Simulation summary

According to GGA-PBEsol, Cu2In (#227) has a mean density of states in a window of roughly ±0.2 eV centred on E_F of 0.234 states/eV per atom, a direction-averaged ω_p of 6.406 eV and a product of resistivity and electron mean free path, averaged over directions of 12.24 10⁻¹⁶ Ω m². As measured, unstrained Ag (Fm-3m) has a plasma energy of 8.9 eV (Drude fit to optical data). According to r²SCAN, fcc silver (-2% uniaxial strain along [110]) has a mean density of states in a window of roughly ±0.2 eV centred on E_F of 0.256 states/eV per atom, an average Fermi velocity of 14.76 10⁵ m/s, a direction-averaged ω_p of 9.368 eV, a product of resistivity and electron mean free path, averaged over directions of 8.488 10⁻¹⁶ Ω m², an E_strain of 1.726 meV per atom and a uniaxial stress (tension positive) of -2.000 GPa. According to r²SCAN+rVV10, Ge2TeSe4S2 (#5) (-3% uniaxial strain along [010]) has a mean density of states in a window of roughly ±0.2 eV centred on E_F of 0.100 states/eV per atom, an E_strain of 6.358 meV per atom and a uniaxial stress (tension positive) of -2.892 GPa. At the GGA-PBEsol level, RuPtNi2Ge2 (#99) shows a mean density of states in a window of roughly ±0.2 eV centred on E_F of 0.891 states/eV per atom, a spin polarization around the Fermi energy of -4.01 %, a shear modulus (VRH average) of 46.52 GPa, an E_Hill of 130.3 GPa, an elastic constant C11 of 241.4 GPa and an elastic constant C12 of 211.7 GPa. According to r²SCAN+rVV10, Hf2WSSe5 (#156) has a mean density of states in a window of roughly ±0.2 eV centred on E_F of 0.211 states/eV per atom. According to HSE12, RuRhPtAl3 (#38) (+1.5% biaxial strain in the (001) plane) has a mean density of states in a window of roughly ±0.2 eV centred on E_F of 0.144 states/eV per atom, an E_strain of 7.500 meV per atom and a mean biaxial stress (tension positive) of 5.821 GPa. At the GGA-PBEsol level, La2AgCuSi2 (P-6m2) shows a mean density of states in a window of roughly ±0.2 eV centred on E_F of 0.470 states/eV per atom, a shear modulus (VRH average) of 45.35 GPa, an E_Hill of 115.8 GPa, an elastic constant C11 of 167.1 GPa, an elastic constant C12 of 56.95 GPa and an elastic constant C13 of 63.06 GPa. According to DFT-LDA, In3Te4 (#166) has a mean density of states in a window of roughly ±0.2 eV centred on E_F of 0.245 states/eV per atom.